Within PET-OMAD-S (machine-learned potential), In2GaNAs2 (space group P3m1) is found to have a formation energy per atom of -0.06 eV atom⁻¹. Within rSCAN, Fe₃NiB₂ (iron nickel boride) (space group Cmcm, #63) (remark: doubtful: it includes the strain energy of another functional's geometry) is found to have a formation energy per atom of -0.22 eV atom⁻¹. Within SCAN, ZrSSe (space group P-3m1) (remark: doubtful: it includes the strain energy of another functional's geometry) is found to have a formation energy per atom of -1.65 eV atom⁻¹. Within DFT (PBE), NdFe₄C₄ (neodymium iron carbide) (space group P4₂/n, #86) is found to have a formation energy per atom of 0.06 eV atom⁻¹. AgAlS₂ (silver aluminum sulfide) (space group P3m1, #156) was studied in DFT (PBEsol), where its formation energy per atom equals -0.73 eV atom⁻¹. Within DFT-LDA, Sn₂GePb₇ (space group Imm2, #44) is found to have a formation energy per atom of 0.19 eV atom⁻¹. Ti₂NbGe₆ (titanium niobium germanide) (space group C222, #21) was studied in DFT-LDA, where its formation energy per atom equals -0.48 eV atom⁻¹. TaTiSi2 (space group Cmmm) was studied in BLYP, where its formation energy per atom equals -0.16 eV atom⁻¹. α-quartz GeO₂ (space group P3₂21, #154) was studied in DFT (r2SCAN) (remark: doubtful: it includes the strain energy of another functional's geometry), where its formation energy per atom equals -1.74 eV atom⁻¹. Measurements on it find a formation enthalpy of -550 kJ/mol (298 K, thermochemical tables). Within SevenNet-l3i5 (machine-learned potential), GeSiC₂ (space group R3m, #160) is found to have a formation energy per atom of 0.07 eV atom⁻¹. Within DFT (PBEsol), TiTaRuCo (space group P4mm) is found to have a formation energy per atom of -0.39 eV atom⁻¹. Within SCAN, Pb4SSeTe2 (space group Pmm2) (remark: doubtful: it includes the strain energy of another functional's geometry) is found to have a formation energy per atom of -0.45 eV atom⁻¹. Within PBE+U, PbMnSiO₄ (space group Pnma, #62) is found to have a formation energy per atom of -2.43 eV atom⁻¹. Within DFT (r2SCAN), Na₂YS₂F (space group Cmmm, #65) is found to have a formation energy per atom of -2.23 eV atom⁻¹. Within DFT (r2SCAN), HfZr₂CN₂ (space group C2/c, #15) (remark: doubtful: it includes the strain energy of another functional's geometry) is found to have a formation energy per atom of -1.75 eV atom⁻¹. Pb2HfTiO6 (space group Pmm2) was studied in BLYP (remark: doubtful: it includes the strain energy of another functional's geometry), where its formation energy per atom equals -2.51 eV atom⁻¹.